Computed values

Task: estimate the optB86b-vdW result for Mo2Al3 (C2/m).
Answer: mean atomic volume 15.1 Å³/atom

Q: What does PET-OMat-S (machine-learned potential) give for HfNb (P2₁/m)?
A: The mean atomic volume is 20.2 Å³/atom.

Task: estimate the optB86b-vdW result for barium triselenide (C2/m).
Answer: mean atomic volume 28.8 Å³/atom
Experimentally, BaSe3 (P-421m) has a volume of 28.15 Å³/atom (diffraction).

Task: estimate the DFT-HSE06 result for CaSrNF (R3m).
Answer: mean atomic volume 17.9 Å³/atom

Task: estimate the PET-OMAD-S (machine-learned potential) result for cadmium silicon phosphide (I4̄2d).
Answer: mean atomic volume 20.9 Å³/atom

Task: estimate the PET-OMAD-S (machine-learned potential) result for AlBP₂ (P4̄m2) (+0.5% isotropic strain within the (001) plane).
Answer: mean atomic volume 15.8 Å³/atom

Task: estimate the DFT-r2SCAN result for GaAl₃BP₅ (R3m).
Answer: mean atomic volume 18.8 Å³/atom

Task: estimate the PET-OMat-S (machine-learned potential) result for Cd₅S₂Se₃ (R3m) (+1% isotropic strain within the (0001) plane).
Answer: mean atomic volume 28.7 Å³/atom

Task: estimate the DFT-PBEsol result for Cd₂MgSTe₂ (Cm).
Answer: mean atomic volume 30.2 Å³/atom

Q: What does DFT-HSE06 give for Ge3Pb2C3 (Fmm2)?
A: The mean atomic volume is 17.3 Å³/atom.

Q: What does SG4 give for Ni3InSn2 (P6/mmm) (+3% biaxial strain in the (0001) plane)?
A: The mean atomic volume is 17.5 Å³/atom.

Task: estimate the DFT-PBEsol result for CdZn₃S₃Te (Cm).
Answer: mean atomic volume 22.5 Å³/atom

Q: What does r2SCAN+D3(BJ)-ATM+SOC give for RaAlInBr₆ (R3)?
A: The mean atomic volume is 39.0 Å³/atom.

Task: estimate the DFT-HSE06 result for MnHgSeTe (Cm).
Answer: mean atomic volume 30.7 Å³/atom

Task: estimate the DFT-PBEsol result for Zr2AgIn (P4/mmm).
Answer: mean atomic volume 20.2 Å³/atom

Task: estimate the DFT-HSE06 result for La₂PtNiB₂N₂ (P4̄m2).
Answer: mean atomic volume 13.6 Å³/atom

Task: estimate the r2SCAN+rVV10 result for BaSr₂Tl₃S₃Cl₃ (Cm).
Answer: mean atomic volume 31.2 Å³/atom

Task: estimate the PBEsol0+SOC result for Mg₂AsP₇ (P1) (-2% isotropic strain within the (001) plane).
Answer: mean atomic volume 19.1 Å³/atom

Q: What does DFT-r2SCAN give for CuInAl₃GaO₈ (R3m) (-1% isotropic strain within the (0001) plane)?
A: The mean atomic volume is 10.0 Å³/atom.

Task: estimate the optPBE-vdW result for CsNaMg₂As₂ (P4mm).
Answer: mean atomic volume 29.5 Å³/atom

Task: estimate the PET-MAD-S 1.6 (machine-learned potential) result for MgZn₂O₃ (I4/mmm) (+2.25% isotropic strain within the (001) plane).
Answer: mean atomic volume 9.8 Å³/atom

Task: estimate the DFT-r2SCAN result for NbCu₅ (F4̄3m).
Answer: mean atomic volume 12.6 Å³/atom

Q: What does PET-MAD-S 1.6 (machine-learned potential) give for Pd3Pt3Ag2 (C2/m)?
A: The mean atomic volume is 15.5 Å³/atom.

Task: estimate the DFT-PBEsol result for HfNb₂TiN₂ (Pm).
Answer: mean atomic volume 13.3 Å³/atom

Q: What does PET-OMat-S (machine-learned potential) give for Hf2Nb2Ga (I4/mmm)?
A: The mean atomic volume is 19.1 Å³/atom.

Task: estimate the DFT-PBEsol result for Y₂Ni₂Ga (Immm).
Answer: mean atomic volume 17.8 Å³/atom

Task: estimate the rVV10 result for 1T-TaSe2 (P-3m1).
Answer: mean atomic volume 22.8 Å³/atom
Experimentally, TaSe2 (P63/mmc) has a volume of 21.75 Å³/atom (diffraction).

Q: What does DFT (LDA) give for InGa₂P₂Sb (Imm2) (uniaxially strained by -0.75% along [010])?
A: The mean atomic volume is 23.7 Å³/atom.

Q: What does rev-vdW-DF2 give for CaYCdAg (F4̄3m)?
A: The mean atomic volume is 25.3 Å³/atom.

Task: estimate the DFT-r2SCAN result for Sc₆InN₇ (R3̄).
Answer: mean atomic volume 11.6 Å³/atom

Task: estimate the DFT-PBEsol result for Cu₂SnSTeSe (P2₁).
Answer: mean atomic volume 23.3 Å³/atom

Q: What does r2SCAN+rVV10 give for TiMn₂S₆ (P3̄m1)?
A: The mean atomic volume is 18.6 Å³/atom.